Computed values

SCAN gives Hg2SbBr [P3m1] a density of states within about 0.2 eV of the Fermi level of 0.349 states/eV per atom and a mean Fermi velocity of 6.739 10⁵ m/s.
HSE06@PBE predicts that Cd2ZnSeTe2 [Imm2] has a calculated band gap of 1.49 eV.
PET-OMat-S (machine-learned potential) gives Fe3Co10Mn [P3m1] a shear modulus (Hill average) of 81.62 GPa, a Young's modulus (Hill average) of 189.8 GPa, an elastic constant C11 of 237.2 GPa, an elastic constant C12 of 77.18 GPa, an elastic constant C13 of 8.23 GPa and an elastic constant C33 of 199.2 GPa.
WC gives AgCu2In [No. 123] (remark: doubtful) a mean Fermi velocity of 11.44 10⁵ m/s.
r²SCAN predicts that YInAlGaO6 [No. 146] (+1% biaxial strain in the (0001) plane, other dimensions held) has an energy relative to the unstrained cell of 3.443 meV/atom and a mean in-plane stress, positive in tension of 5.044 GPa.
revPBE gives CdAlS2F [No. 123] (on the lattice of PbAlS2F) a density of states within about 0.2 eV of the Fermi level of 0.165 states/eV per atom.
GGA-PBE predicts that V2Te3 [No. 148] (+1% biaxial strain in the (0001) plane) has a volume of 25.3 Å³ per atom.
GGA-PBEsol gives ZnSiPSb [No. 25] a mean Fermi velocity of 3.062 10⁵ m/s.
GFN1-xTB (tight binding) predicts that GeBi2Te4 [No. 166] (-3% biaxial strain in the (0001) plane, other dimensions held) has an energy relative to the unstrained cell of 25.98 meV/atom and a mean in-plane stress, positive in tension of -5.396 GPa.
PET-OMAD-S (machine-learned potential) gives ordered W0.5Mo0.5O3 [No. 225] (+1.2% biaxial strain in the (001) plane) an energy relative to the unstrained cell of 7.303 meV/atom and a mean in-plane stress, positive in tension of 6.893 GPa.
LDA predicts that hexagonal close-packed lanthanum (+2% biaxial strain in the (0001) plane) (remark: doubtful) has a density of states within about 0.2 eV of the Fermi level of 1.755 states/eV per atom and an energy relative to the unstrained cell of 2.659 meV/atom.
PBE+U predicts that ordered Zr0.5Ti0.5O2 [No. 115] (at 6 GPa) has a calculated smallest direct gap of 2.914 eV. In the lab, Zr0.5Ti0.5O2 (alloy, Pbcn) at ambient pressure shows a band gap of 3.65 eV (diffuse reflectance at room temperature).
PET-OMat-S (machine-learned potential) predicts that CsNiFeAs2 [No. 119] has a bulk modulus of 39 GPa.
GGA-PBE predicts that Mg7Ni8Al3 [No. 12] has a net moment of 0.00 μB per atom.
PBEsol+SOC gives Cd3S2Se [No. 164] (+1.5% biaxial strain in the (10-10) plane, other dimensions held) (remark: doubtful: it includes the strain energy of another functional's geometry) an energy relative to the unstrained cell of 6.551 meV/atom.
PBE+D3(BJ) gives InAlSb2 [R3m] (remark: doubtful: it includes the strain energy of another functional's geometry) an energy relative to the P3m1 order with 33% unlike pairs of -0.897 meV/atom.